Simulation summary

orthorhombic Ca2 O3 Sr1 (No. 71) by r2SCAN → cell volume per atom 14.9 A^3/atom
trigonal Ca1 Mg2 O8 P2 (No. 147) by r2SCAN → modulus of rigidity 33 GPa, E-modulus 87 GPa
cubic Fe15 Pd1 (No. 221) by r2SCAN → modulus of rigidity 66 GPa, E-modulus 176 GPa
cubic ZrAs (zirconium monoarsenide) (No. 225) by r2SCAN → E_form -1.27 eV per atom
zinc-blende GeSi by HSE06 → calculated minimum direct energy gap 2.62 eV
LaAuSb2 (P4/nmm) by rev-vdW-DF2 → ρ 9.23 g/cc, decomposition energy (negative if stable) 26 meV/atom, electronic DOS g(E_F) 0.42 per eV per atom
Zr6C3O2 (C2/m) by r2SCAN → B_0 192 GPa
tetragonal Al1 Cu1 Hg2 S4 (No. 121) by r2SCAN → magnetic moment 0.00 μB per atom
triclinic NaPO3 (sodium metaphosphate) (No. 2) by r2SCAN → cell volume per atom 12.6 A^3/atom; vs observed: NaPO3 (P21/c): volume = 13.12 Å³/atom (diffraction)
monoclinic Ir1 Sb1 Se4 (No. 12) by vdW-DF-cx → cell volume per atom 23.0 A^3/atom
MnOs (Pmma), (101) surface by r2SCAN → surface energy σ 2.76 J m-2
orthorhombic Al4 As4 Se1 Zn1 (No. 31), light: lamp, lifetime: 1, gap: HSE06, bands: semilocal by HSE06, with r²SCAN's spin-orbit correction → calculated cell absorber E_g 2.16 eV
rhombohedral Si1 Te1 Y2 (No. 166) by r2SCAN → cell volume per atom 27.6 A^3/atom
La2B4O9 (P-1) by HSE06 → calculated electronic band gap 6.89 eV
chalcopyrite magnesium germanium phosphide by AFQMC on cohesion (against r²SCAN+rVV10) → AFQMC correction to E_coh -0.07 eV per atom
orthorhombic Bi2 Ca3 O1 (No. 55) by r²SCAN+rVV10 → modulus of rigidity 18 GPa, E-modulus 48 GPa